First-principles data

We ran RPBE on Yb3Ga4Al5 (No. 123) (compare: mixture) and found that its V_RPBE is 19.56 Å³ per atom and its RPBE formation energy is -0.340 eV per atom.
When Cs2Hf4O9 (No. 12) (compare: mixture) is calculated with RPBE, the V_RPBE is 16.10 Å³ per atom and the RPBE formation energy is -2.840 eV per atom.
We ran RPBE on LuPt2In (Fm-3m) (compare: structure) and found that its V_RPBE is 19.60 Å³ per atom and its RPBE formation energy is -0.890 eV per atom.
When Hf3Zr2BSb3 (No. 193) (compare: elements) is calculated with RPBE, the V_RPBE is 20.28 Å³ per atom and the RPBE formation energy is -0.652 eV per atom.
We ran RPBE on MgZnTi2O6 (No. 146) (compare: mixture) and found that its V_RPBE is 10.90 Å³ per atom and its RPBE formation energy is -2.500 eV per atom.
We ran RPBE on MAX-phase Mo2GaC (compare: mixture) and found that its V_RPBE is 13.65 Å³ per atom and its RPBE formation energy is -0.107 eV per atom.
When Au3AsSe3 (R3c) (compare: mixture) is calculated with RPBE, the V_RPBE is 27.94 Å³ per atom and the RPBE formation energy is -0.067 eV per atom.
When Sn3Ge2O10 (P21/c) (compare: mixture) is calculated with RPBE, the V_RPBE is 11.51 Å³ per atom and the RPBE formation energy is -1.357 eV per atom.
When LaNiSb (No. 194) (compare: mixture) is calculated with RPBE, the V_RPBE is 24.63 Å³ per atom and the RPBE formation energy is -0.871 eV per atom.
When LaVO4 (P21/c) is measured, the volume is 13.90 Å³/atom (293 K, diffraction). When tetragonal lanthanum orthovanadate (compare: elements) is calculated with RPBE, the V_RPBE is 15.95 Å³ per atom and the RPBE formation energy is -2.935 eV per atom.
When CsCl-type nickel beryllide (compare: elements) is calculated with RPBE, the V_RPBE is 9.13 Å³ per atom and the RPBE formation energy is -0.450 eV per atom.
When PrFe2Si2 (I4/mmm) is measured, the volume is 16.21 Å³/atom (diffraction). When PrFe2Si2 (No. 139) (compare: elements) is calculated with RPBE (remark: 4f levels left out), the V_RPBE is 16.34 Å³ per atom and the RPBE formation energy is -0.553 eV per atom.